Computed values

[DFT-r2SCAN] α-WP2, +1.5% strain applied along the [100] axis: unit-cell edge length a = 8.610 Å, cell length b = 3.186 Å, c-axis length = 7.468 Å, crystallographic density Dx = 9.170 g/cc, average nearest-neighbour interatomic distance = 2.398 Å, d_min(P–first shell) = 2.206 Å; vs observed: WP2 (alpha, monoclinic OsGe2-type, C2/m): a = 8.49, b = 3.162, c = 7.456 Å (single crystal, single-crystal X-ray diffraction, on the paper's own axes); unstrained WP2 (α, C2/m): density 9.3 g/cm³
[DFT-HSE06] rhombohedral SrCaPt3Zn (R3m), -0.75% strain applied along the [1-100] axis: average DOS within approximately ±0.2 eV of the Fermi level = 0.242 states/eV per atom, strain energy per atom = 0.548 meV/atom, axial stress under uniaxial loading (tensile positive) = -1.257 GPa
[DFT-r2SCAN] wurtzite SiC, uniaxial ε_[1-100] = +1.6%, ε⊥ = 0: average nearest-neighbour interatomic distance = 1.891 Å, d_min(C–first shell) = 1.891 Å, longest C bond length in the first coordination shell = 1.902 Å
[MACE-MPA-0 (machine-learned potential)] tetragonal Mg4PdAg (P4/mmm) (remark: doubtful: it relaxed to a cell whose proportions differ from the given one's by over 8%): elastic constant C44 = 46.22 GPa, Poisson's ratio (Voigt–Reuss–Hill average) = 0.313, longitudinal sound speed in the polycrystalline material = 4.234 km s⁻¹, isotropic aggregate VS = 2.211 km s⁻¹, Debye temperature from elastic constants = 276.8 K
[DFT-PBEsol] Al2ZnGeN4 (I-4): heat of formation = -0.9 eV/atom
[DSH] cubic RbCdIrH6 (F-43m): calculated band gap = 4.8 eV
[DFT (LDA)] monoclinic TaOI2 (C2/m) (remark: doubtful: it includes the strain energy of another functional's geometry): heat of formation = -1.7 eV/atom
[MACE-MPA-0 (machine-learned potential)] monoclinic Au2SbSn (Pm): lowest Γ-point phonon frequency excluding acoustic modes (imaginary reported as negative) = 32.18 cm^-1
[DFT-r2SCAN] orthorhombic ordered In0.8Ga0.2Sb (Imm2), -1.2% equibiaxial strain in (001): unit-cell edge length a = 4.530 Å, cell length b = 22.61 Å, c-axis length = 6.535 Å, crystallographic density Dx = 5.645 g/cc, average nearest-neighbour interatomic distance = 2.756 Å, d_min(Sb–first shell) = 2.655 Å
[PET-OMAD-S (machine-learned potential)] ZrAuIn (P63mc) (remark: without LO-TO splitting): highest phonon wavenumber at q = 0 (without LO–TO splitting) = 189 cm^-1
[DFT-PBEsol] Cd2SiGeN4 (I-4): longitudinal sound speed in the polycrystalline material = 6.608 km s⁻¹, isotropic aggregate VS = 3.534 km s⁻¹, Debye temperature from elastic constants = 508.9 K
[DFT-r2SCAN] HgZnTe2 (P3m1): heat of formation = -0.4 eV/atom
[r2SCAN+SOC] tetragonal WZrTa2Ge2 (I4mm): heat of formation = -0.2 eV/atom
[DFT-r2SCAN] orthorhombic PtCd2 (Cmcm): electron-phonon coupling constant λ = 0.344, average distance an electron travels between collisions at room temperature = 13.59 nm
[DFT (LDA)] tetragonal Zr2MoAg (P4/mmm): heat of formation = -0.1 eV/atom
[rev-vdW-DF2] orthorhombic La2YTi (Pmmm): average DOS within approximately ±0.2 eV of the Fermi level = 1.449 states/eV per atom, mean carrier speed at the Fermi energy = 2.774 10⁵ m/s